SrPdAg4 (P-6m2)
functional: r²SCAN+SOC
computed VBM–CBM gap: 0.0 eV

HfCoNiGa (Imm2)
functional: HSE06 hybrid DFT
computed VBM–CBM gap: 0.0 eV

LiTaSe3 (R3c)
functional: EV93
remark: doubtful: the cells may differ in a second way, such as a distortion that only some of them made, so their differences needn't come from the stated change
computed VBM–CBM gap: 0.9 eV

Mn2OsSi (Pmmm), (100) biaxial strain, ε = +1.2%
functional: r2SCAN meta-GGA
remark: doubtful
computed VBM–CBM gap: 0.0 eV

orthorhombic ZrMo2O8, -1% uniaxial strain parallel to [001]
functional: DD-RSH-CAM
computed VBM–CBM gap: 6.4 eV

ordered In0.5Ga0.25Al0.25As (I-42m)
functional: r2SCAN meta-GGA
computed VBM–CBM gap: 0.8 eV

Mg2PbO4 (Fd-3m)
functional: HSE06 hybrid DFT
computed VBM–CBM gap: 2.3 eV

Zr2InZn (P4/mmm)
functional: HSE06 hybrid DFT
computed VBM–CBM gap: 0.0 eV

Si5C3 (Amm2), at 16 GPa
functional: GFN1-xTB (tight binding)
computed VBM–CBM gap: 0.0 eV

Cd2Zn2S3Te (R3m)
functional: HSE06 hybrid DFT
computed VBM–CBM gap: 0.5 eV

Cu2GeS2Se (Imm2), (001) biaxial strain, ε = -0.5%
functional: HISS
remark: doubtful
computed VBM–CBM gap: 1.3 eV

NaYSe2 (R-3m)
functional: HSE06@PBE
computed VBM–CBM gap: 2.8 eV

Sr4Zr3PbO12 (Im-3m), at the lattice parameters of Ba4Zr3PbO12
functional: HSE06 hybrid DFT
computed VBM–CBM gap: 3.9 eV

AsSeBr (P21/m)
functional: CAM-B3LYP
computed VBM–CBM gap: 3.9 eV

alpha-AgAlO2, under biaxial strain of +1.6% in the (0001) plane, other dimensions fixed
functional: r²SCAN0
computed VBM–CBM gap: 3.8 eV
lab value: unstrained AgAlO2 (3-layer polytype, R-3m): band gap 3.2 eV (powder, diffuse reflectance)

PbMgSSe (P-4m2), at the lattice parameters of CdMgSSe
functional: GW (G₀W₀@r²SCAN)
computed VBM–CBM gap: 0.9 eV